Calculations on Sn5C3 (tin carbide) (Cm) with r2SCAN yield a mean atomic volume of 20.4 A^3/atom.
Calculations on tantalum monoarsenide (TaAs) (I4_1md) with SevenNet-0 (machine-learned potential) yield a mean atomic volume of 17.7 A^3/atom.
With PBE+U, we obtain for NaMn2PbF9 (C2/c) a mean atomic volume of 14.2 A^3/atom.
Calculations on Hf3TiO8 (hafnium titanium oxide) (Immm) (uniaxial strain ε = -3% along [100]) with PET-OMat-S (machine-learned potential) yield a mean atomic volume of 12.1 A^3/atom.
With r2SCAN, we obtain for BeLu2P2S (P-6m2) a mean atomic volume of 23.6 A^3/atom.
With PBE, we obtain for ZrO2 (C2/m) a mean atomic volume of 15.1 A^3/atom. Experimentally, ZrO2 (P21/c) has a volume of 11.72 Å³/atom (diffraction).
With PBE, we obtain for hafnium(IV) silicate (HfSiO4) (Ima2) (uniaxial strain ε = +1% along [100]) a mean atomic volume of 25.5 A^3/atom. In experiments on unstrained HfSiO4 (I41/amd), the volume is 10.73 Å³/atom (diffraction).
Calculations on ScBi2AlO6 (scandium bismuth aluminum oxide) (R3) (+3% (0001) biaxial strain) with PBEsol yield a mean atomic volume of 12.7 A^3/atom.